Calculations on NaBaZrTaO6 in F-43m with r²SCAN yield an electron effective mass of 0.48 mₑ.
With GGA-PBEsol, we obtain for Nb₂CSb MAX phase a mean density of states in a window of roughly ±0.2 eV centred on E_F of 0.559 states/eV per atom, an arithmetic mean of the Voigt and Reuss shear moduli of 81.21 GPa, an E_Hill of 213.2 GPa, a C11 of 267.4 GPa, a C12 of 132.3 GPa and a C13 of 157.1 GPa.
As measured, NiI2 (R-3m) at ambient pressure has an ordered moment of 1.6 μB (for Ni, at 4.2 K). Calculations on NiI₂ in R3̄m (at 3 GPa) with rev-vdW-DF2 yield a mean density of states in a window of roughly ±0.2 eV centred on E_F of 0.819 states/eV per atom, an average Fermi velocity of 2.647 10⁵ m/s, a degree of spin polarisation around E_F of 5.98 % and a maximum spin magnetic moment on a single atom of 1.015 Bohr magnetons.
With LAK, we obtain for MnCuP in Pnma a theoretical band gap E_g of 0.00 eV.
Calculations on InSbOF₅ in C2/m (+2.25% shear strain between [001] and [010]) with GGA-PBEsol (remark: doubtful) yield a directionally averaged hole effective mass (harmonic mean) of 2.084 mₑ.
With LDA, we obtain for TaMoCo₄Ni₂ in Amm2 (+0.8% biaxial strain in the (010) plane) a total magnetic moment per atom of 0.08 Bohr magnetons per atom.
Measurements on NiSi (Pnma) find a volume of 12.15 Å³/atom (diffraction). With PET-MAD-S 1.6 (machine-learned potential), we obtain for MnP-type NiSi in Pnma a cell volume per atom of 11.9 Å3/atom.
Calculations on SnGe₂Si₃N₈ in Pm (+1.2% biaxial strain in the (010) plane) with GGA-PBE yield a cell volume per atom of 12.4 Å3/atom.
Calculations on SnSi4C5 in R3m (+3% biaxial strain in the (0001) plane) with HSE06 yield a theoretical smallest valence-to-conduction band gap at the same k-point of 3.518 eV.
Calculations on CdZnSSe in P3m1 with vdW-DF yield an electron effective mass of 0.10 mₑ.
With r²SCAN, we obtain for HfGeO4 in Cmmm (+5.4% shear strain between [001] and [100]) a strain energy of 18.02 meV/atom and a σ_shear of 9.818 GPa.
Calculations on ScB₄N₅ in R3m with GGA-PBEsol yield a directionally averaged hole effective mass (harmonic mean) of 0.747 mₑ.
With GFN1-xTB (tight binding), we obtain for Al5P2As3 in R3m an arithmetic mean of the Voigt and Reuss shear moduli of 31.98 GPa, an E_Hill of 82.98 GPa, a C11 of 119.1 GPa, a C12 of 47.50 GPa, a C13 of 38.57 GPa and a C33 of 126.7 GPa.
With r²SCAN, we obtain for SrIn2Ag in P4/mmm (+3% uniaxial strain along [100]) a mean density of states in a window of roughly ±0.2 eV centred on E_F of 0.359 states/eV per atom and an average Fermi velocity of 6.958 10⁵ m/s.
With GGA-PBEsol, we obtain for HfNb₃O₈ in Cm (on the lattice of HfTi3O8) a mean nearest-neighbour distance of 1.912 angstrom and an average Nb-site bond length (first coordination sphere) of 2.012 angstrom.
With r²SCAN, we obtain for WCoIr in Imma a mean density of states in a window of roughly ±0.2 eV centred on E_F of 0.937 states/eV per atom, a degree of spin polarisation around E_F of -27.51 % and a maximum spin magnetic moment on a single atom of 1.504 Bohr magnetons.